First-principles data

With vdW-DF3-opt2, we obtain for Na2SiO3 [Cmc2_1] a volume of 12.9 Å³/atom. Experimentally, Na2SiO3 (Cmc21) has a volume of 12.58 Å³/atom (diffraction).

With r2SCAN+rVV10, we obtain for MnBr2 [P-3m1] a volume of 26.5 Å³/atom.

With AM05, we obtain for Be4B [P4/nmm] a volume of 7.8 Å³/atom. Measurements on Be4B (P4/nmm) find a volume of 8.00 Å³/atom (diffraction).

Calculations on TiAg2Cs2S4 [P4_2/mcm] with LAK yield a volume of 29.4 Å³/atom. In experiments on it, the volume is 27.35 Å³/atom (153 K, diffraction).

With HSE06, we obtain for Ag2Y [I4/mmm] a volume of 21.5 Å³/atom.

Calculations on orthorhombic VCuLiO4 with HSEsol yield a volume of 9.9 Å³/atom. When it is measured, the volume is 10.26 Å³/atom (diffraction).

With SCAN, we obtain for alpha-Al2O3 [R-3c] a volume of 8.4 Å³/atom. Measurements on it find a volume of 8.53 Å³/atom (diffraction).

With HSE06+D3, we obtain for Sn3ZnCs2Se8 [P2_12_12_1] a volume of 30.9 Å³/atom. In experiments on it, the volume is 32.44 Å³/atom (293 K, diffraction).

Calculations on jeppeite (Ti6K2O13) with LDA yield a volume of 12.2 Å³/atom. In the lab, it shows a volume of 12.73 Å³/atom (diffraction).

Calculations on FeTe2O5Br [P2_1/c] with r2SCAN+rVV10 yield a volume of 16.6 Å³/atom. In the lab, it shows a volume of 16.67 Å³/atom (291 K, diffraction).

With r2SCAN+rVV10, we obtain for ZrO2 [P4_2/nmc] a volume of 11.2 Å³/atom. As measured, ZrO2 (P42/nmc) has a volume of 11.13 Å³/atom (diffraction).

With HSE06, we obtain for B2 RuSc [Pm-3m] a volume of 16.2 Å³/atom. Measurements on it find a volume of 16.43 Å³/atom (diffraction).

Calculations on Nb2CAs MAX phase with vdW-DF2 yield a volume of 15.5 Å³/atom.

With HSE06+D3, we obtain for AlB2-type HoB2 a volume of 11.4 Å³/atom. In experiments on it, the volume is 11.85 Å³/atom (diffraction).

Calculations on GaMnFe2 [Fm-3m] with r2SCANh yield a volume of 13.4 Å³/atom.

With optB86b-vdW, we obtain for cyanospinel K2CdC4N4 a volume of 23.9 Å³/atom. When it is measured, the volume is 24.06 Å³/atom (diffraction).